DFT results

GaAlSb2 (space group R3m) / DFT (LDA) / calculated largest Eg near the Fermi energy 0.308 eV / calculated occupied-unoccupied gap 0.308 eV
half-Heusler PdSbSc / PBE+D2 / calculated largest Eg near the Fermi energy 0.296 eV / calculated occupied-unoccupied gap 0.296 eV; vs experiment: band gap = 0.23 eV
LiMnNbO4 (space group P4_322, #95) / DFT-PBE (remark: doubtful) / calculated largest Eg near the Fermi energy 1.180 eV / calculated occupied-unoccupied gap 1.180 eV
Cl4MgZn (space group C2/m, #12) / PBE+D3(BJ) / calculated largest Eg near the Fermi energy 4.394 eV / calculated occupied-unoccupied gap 4.394 eV
BaCaO8W2 (space group C2, #5) / HSE06@PBE / calculated largest Eg near the Fermi energy 5.963 eV / calculated occupied-unoccupied gap 5.963 eV
W2S3Se (space group P3m1) / DFT-HSE06 / calculated largest Eg near the Fermi energy 1.342 eV / calculated occupied-unoccupied gap 1.342 eV
AlF6KRb2 (space group Fm-3m, #225), Hg dopant on a K site (Hg_K), 1/4 substitution / PBE0@PBE (remark: doubtful) / calculated largest Eg near the Fermi energy 4.142 eV
Br2Hg3Te2 (space group I2_13, #199), neutral Br antisite on the Te site (Br_Te), supercell of 28 atoms / DFT-PBEsol / calculated largest Eg near the Fermi energy 1.392 eV / calculated occupied-unoccupied gap 0.000 eV; vs experiment: undoped Br2Hg3Te2 (I213): band gap = 2.5 eV
Sn3GeSi2 (space group P3m1) / DFT-HSE06 / calculated largest Eg near the Fermi energy 0.770 eV / calculated occupied-unoccupied gap 0.770 eV
LiOH (space group P4/nmm), Pd substituting for Li, under -1% of biaxial strain in the (001) plane, 1 in 8 / DFT-HSE06 (remark: doubtful) / calculated largest Eg near the Fermi energy 2.575 eV
orthorhombic SiS2 (space group Ibam) / HSE06@PBE / calculated largest Eg near the Fermi energy 3.737 eV / calculated occupied-unoccupied gap 3.737 eV
BiNb2O10Ta (space group Amm2, #38), Hf dopant on a Nb site (Hf_Nb) (site 1 of 2), 1/4 substitution / revTPSS / calculated largest Eg near the Fermi energy 1.022 eV / calculated occupied-unoccupied gap 0.219 eV